Simulation summary

At the r²SCAN level, an atomically thin sheet of ordered GaSe0.5S0.5 (biaxial in-plane strain ε = -2%) shows a theoretical band gap of 2.61 eV.

According to HSE06, GeSi5 (P3m1) has a theoretical band gap of 1.18 eV.

According to PBE0@PBE, Si2N2O (Cmc21) (+2.4% uniaxial strain along [010]) has a theoretical band gap of 7.09 eV.

At the LDA level, an atomically thin sheet of AuI (remark: doubtful: it relaxed to a cell whose proportions differ from the given one's by over 8%) shows a theoretical band gap of 1.45 eV.

According to HSE06, an atomically thin sheet of ordered MoTe1.5S0.5 has a theoretical band gap of 1.61 eV.

According to HSE06, LaCuS2 (P21/c) (+1% uniaxial strain along [010]) has a theoretical band gap of 2.17 eV.

According to PBE, Sn3CGe2 (I-4m2) (+0.75% biaxial strain in the (001) plane) has a theoretical band gap of 0.00 eV.

At the HSE06@PBE level, ordered Mg0.5Zn0.5O (R-3m) shows a theoretical band gap of 4.46 eV. When Mg0.5Zn0.5O (alloy) is measured, the band gap is 4.5 eV (film).

According to PBEsol0, Ba2SnTiO6 (Amm2) has a theoretical band gap of 3.99 eV.

According to LAK, TaTi3Si4 (Pmmm) has a theoretical band gap of 0.00 eV.

According to r²SCAN, ordered Ga0.5Al0.5N (P3m1) (ε_biax = +2% in the (0001) plane) has a theoretical band gap of 3.21 eV.

According to optB88-vdW, Bi2S2Se (P-3m1) has a theoretical band gap of 0.00 eV.

According to HSE06@PBE, Zn3S2Se (C222) has a theoretical band gap of 2.20 eV.

According to HSE06@PBE, Sb2As2Se3Te3 (Pm) (+1.2% uniaxial strain along [100]) has a theoretical band gap of 0.40 eV.

At the HSE06 level, AlSc2N3 (P-3m1) shows a theoretical band gap of 1.49 eV.

At the HSE06@PBE level, Ga3P2As (Cc) (ε_biax = -3% in the (001) plane) shows a theoretical band gap of 1.79 eV.

At the HSE06@PBE level, BaH2 (P-62m) shows a theoretical band gap of 4.16 eV.

According to HSE06@PBE, ordered Au3Ga0.5Al0.5F6 (R-3m) has a theoretical band gap of 1.05 eV.

At the PBEsol level, Ti4FeS8 (C2/m) (at 5 GPa) shows a theoretical band gap of 0.00 eV.

At the PBEsol level, SrCu2TiSe4 (Ama2) shows a theoretical band gap of 0.74 eV.

According to HSE06@PBE, Ge3Sn3N8 (R3) has a theoretical band gap of 1.82 eV.

At the PBE+D3(BJ) level, ordered AlTe0.5Se0.25S0.25 (P31m) shows a theoretical band gap of 0.86 eV.

According to PBEsol, MnCr2O4 (I4_1md) (biaxially strained by +3% in the (100) plane, cell otherwise fixed) has a theoretical band gap of 1.07 eV. In the lab, unstrained MnCr2O4 (Fd-3m) shows a band gap of 2.5 eV (single crystal, 10 K, optical conductivity onset from reflectivity).

According to PBE, TiMo2N3 (P-3m1) (+4.5% shear, axes [0001] and [11-20]) has a theoretical band gap of 0.00 eV.